At the PET-OMat-S (machine-learned potential) level, Hf4RuAlC2 (P-6m2) shows an atomic volume of 16 Å³/atom. According to PET-OMAD-S (machine-learned potential), perovskite Ti3AlC has a bulk modulus B of 149 GPa. Experiment gives it a bulk modulus of 140.4 GPa (powder).